Calculated properties

[GFN1-xTB (tight binding)] C3Si2 (C2/m), +1% strain applied along the [100] axis: computed smallest direct gap = 1.635 eV
[DFT (PBEsol)] GeO8P2Sr (C2/m), (001)-plane biaxial strain: +2.4%, cell clamped out of plane: computed smallest direct gap = 4.053 eV
[mBJ] BiTeF (P3m1): computed smallest direct gap = 1.608 eV
[HSE06 hybrid DFT] FrMnSb (P4/nmm): computed smallest direct gap = 1.384 eV, largest spin moment on one atom = 4.301 μB
[r2SCAN meta-GGA] Br2LiO4Sb3 (Amm2), (100)-plane biaxial strain: +2%, cell clamped out of plane: computed smallest direct gap = 2.819 eV
[AM05] CdPb4S3Se2 (R3m): computed smallest direct gap = 0.564 eV
[GW (G0W0 from r2SCAN)] Al7As6GaSb2 (Pm): computed smallest direct gap = 1.589 eV
[r2SCANh] RhSnTe (P21/c), -1.5% biaxial strain in the (010) plane: computed smallest direct gap = 0.815 eV
[GW (G0W0 from PBEsol)] C2H5N3S3 (Cc): computed smallest direct gap = 3.578 eV
[HSE06+D3] β-plumbous oxide, +0.8% strain applied along the [001] axis: computed smallest direct gap = 3.450 eV, energy relative to the unstrained cell = 0.258 meV/atom, uniaxial stress, positive in tension = 0.649 GPa; vs experiment: unstrained PbO (P4/nmm): smallest direct gap = 2.84 eV (300 K, optical absorption)
[rev-vdW-DF2] C8H18N2Te4 (C2/m), at 1 GPa: computed smallest direct gap = 0.602 eV
[HSE06 hybrid DFT] BiCa2NbO6 (C2/m), -2% strain applied along the [010] axis: computed smallest direct gap = 3.161 eV, hole mass (harmonic mean over directions) = 0.521 m_e, energy relative to the unstrained cell = 3.075 meV/atom, uniaxial stress, positive in tension = -3.321 GPa